According to LDA, orthorhombic Ag2Rb2Se4Zr (C222, No. 21) (external pressure of 4 GPa) has a calculated E_gap of 1.45 eV. At the mBEEF level, EuHg (Pm-3m) (started as CsCl type) shows an average DOS within approximately ±0.4 eV of the Fermi level of 2.113 states/eV per atom, a spin polarisation near the Fermi level of 70.16 % and a highest spin moment of any atom of 6.746 μB. According to AM05, HfTi3O8 (C2/m) (remark: doubtful: it includes the strain energy of another functional's geometry) has a heat of formation of -3.31 eV/atom. At the PET-OMat-S (machine-learned potential) level, Y2CoMoO6 (R-3) (remark: not the ground state; doubtful: it relaxed to a cell whose proportions differ from the given one's by over 8%) shows a lowest zone-center optical phonon frequency (negative if imaginary) of -176.4 cm^-1. According to LDA, UCuAs2 (P4/nmm) has an average DOS within approximately ±0.2 eV of the Fermi level of 1.795 states/eV per atom, a spin polarisation near the Fermi level of 80.53 % and a highest spin moment of any atom of 1.789 μB. At the PBEsol level, hexagonal Mn3Pb (P6_3/mmc, No. 194) (external pressure of 2 GPa) shows a magnetic moment per atom of 1.20 μ_B/atom. According to PBEsol, bcc iron (Im-3m, No. 229) (spin spiral with a rotation angle of 120°) has a calculated E_gap of 0.00 eV. In experiments on Fe (Im-3m), the band gap is 0 eV (a metal, no gap). At the PBEsol level, rosiaite-type NiSb2O6 (P-31m) shows a single-crystal elastic constant C44 of 59.15 GPa, a highest spin moment of any atom of 1.608 μB, a Poisson's ratio (Hill) of 0.299, a polycrystalline longitudinal sound velocity of 6.065 km s⁻¹, an aggregate shear-wave velocity V_S of 3.250 km s⁻¹ and a θ_D^el of 481.3 K. Experimentally, NiSb2O6 (P42/mnm) has an ordered moment of 1.6 μB (for Ni, 1.5 K, neutron powder diffraction). According to PET-OMat-S (machine-learned potential), orthorhombic As3GaIn4Sb2 (Imm2, No. 44) ((010)-plane biaxial strain: +1.5%) has an E_strained − E_unstrained of 3.201 meV/atom and a direction-averaged in-plane stress σ_ip (positive for tension) of 1.338 GPa. According to MS-PBEl, trigonal Al9Cu4Rh2 (P-3m1, No. 164) (remark: doubtful: it includes the strain energy of another functional's geometry) has a heat of formation of -0.49 eV/atom. At the r²SCAN+rVV10 level, triclinic C12H4I4O2S4 (P-1, No. 2) (external pressure of 8 GPa) shows a unit-cell parameter a of 6.356 Å, a unit cell dimension b of 6.670 Å, a c-axis lattice parameter of 9.196 Å, a crystallographic density D_x of 3.973 g/cm³, a nearest-neighbor distance averaged over all atoms of 1.418 Å and a minimum first-shell distance around H of 1.074 Å. As measured, C12H4I4O2S4 (P-1) has a = 7.1, b = 7.729, c = 9.751 Å (single crystal, 300 K, synchrotron single-crystal X-ray diffraction, on the paper's own axes). At the PET-OMat-S (machine-learned potential) level, orthorhombic PtRh7 (Fmm2, No. 42) shows a volume of 14.3 Å^3/atom. At the PBEsol level, tetragonal In2PdPt3 (P4/mmm, No. 123) shows a lowest zone-center optical phonon frequency (negative if imaginary) of 49.25 cm^-1. According to LDA, MgGe2 (I4/mmm) has an average DOS within approximately ±0.2 eV of the Fermi level of 0.429 states/eV per atom, an average Fermi velocity of 11.43 10⁵ m/s, a Hill-averaged shear modulus G_H of 12.60 GPa, a polycrystalline Young's modulus (Hill) of 35.28 GPa, a relative total energy (R-3m phase taken as zero) of 91.76 meV/atom and a Poisson's ratio (Hill) of 0.400. At the WC level, tetragonal CuRu2Ti3 (I4/mmm, No. 139) (I4/mmm configuration, 56% heteroatomic pairs) shows an average DOS within approximately ±0.4 eV of the Fermi level of 0.715 states/eV per atom. At the MACE-MPA-0 (machine-learned potential) level, tetragonal Ca3Ga2O6 (I4/mmm, No. 139) shows a single-crystal elastic constant C44 of 56.26 GPa and a Poisson's ratio (Hill) of 0.339. At the HSE06+BSE level, rhombohedral LAO shows an index of refraction at 589 nm (excitons included) of 2.071. In the lab, LaAlO3 (R-3c) shows a refractive index of 2 (single crystal, at 611 nm). At the PBEsol level, trigonal Ge2Ir5Ni2Si2 (P3m1, No. 156) shows an average DOS within approximately ±0.4 eV of the Fermi level of 0.712 states/eV per atom. According to r2SCAN, tetragonal Cr4Sn (I4/m, No. 87) has a volume of 13.0 Å^3/atom. According to PBEsol+DMFT, MnRh2Ni6 (C2/m) has a largest persistent d-electron local moment in the paramagnet of 3.111 μB and an instantaneous d-shell moment (maximum over sites) of 3.398 μB. According to PBEsol, monoclinic CuO6RuSr3 (C2/c, No. 15) has a heat of formation of -2.06 eV/atom. According to PET-MAD-S 1.6 (machine-learned potential), rhombohedral AuGa4Mg5 (R-3m, No. 166) has a volume of 19.0 Å^3/atom. At the HSE06 level, tetragonal CaMnRuSi2 (I-4m2, No. 119) (↑↑ spin arrangement) shows an average DOS within approximately ±0.4 eV of the Fermi level of 0.340 states/eV per atom, a spin polarisation near the Fermi level of -16.19 % and a highest spin moment of any atom of 3.423 μB. At the vdW-DF3-opt1 level, trigonal Ir3Si2 (P-3m1, No. 164) ((0001)-plane biaxial strain: +2%) shows an average DOS within approximately ±0.2 eV of the Fermi level of 0.207 states/eV per atom, an E_strained − E_unstrained of 11.14 meV/atom and a direction-averaged in-plane stress σ_ip (positive for tension) of 6.433 GPa. According to r2SCAN, rhombohedral IrLu3O6 (R-3, No. 148) (in the Sc3IrO6 lattice) has an average electron effective mass of 2.50 m_e. At the SCAN level, monoclinic Ge5P6SnSr3 (Cm, No. 8) (remark: doubtful: it includes the strain energy of another functional's geometry) shows a heat of formation of -0.47 eV/atom. At the B1WC level, Hg3S2Se (P63mc) (+1% biaxial strain in the (0001) plane) shows a calculated E_gap of 0.00 eV. At the r2SCAN level, monoclinic Ag3Al4Ni6Rh3 (Cm, No. 8) shows a lowest zone-center optical phonon frequency (negative if imaginary) of 76.63 cm^-1. According to optPBE-vdW, monoclinic C3N2Ti6 (C2/m, No. 12) has an average DOS within approximately ±0.4 eV of the Fermi level of 0.375 states/eV per atom. According to HSE06, monoclinic Ba4I2PtS (P2/m, No. 10) has an average DOS within approximately ±0.2 eV of the Fermi level of 0.409 states/eV per atom. At the r²SCAN+D3(BJ) level, 1T-ZrTe2 (P-3m1) (+2.4% shear strain between [11-20] and [1-100]) shows a calculated E_gap of 0.00 eV. According to PBEsol, tetragonal Ge2MnVZr2 (P-4m2, No. 115) (remark: doubtful) has a magnetic moment per atom of 0.19 μ_B/atom.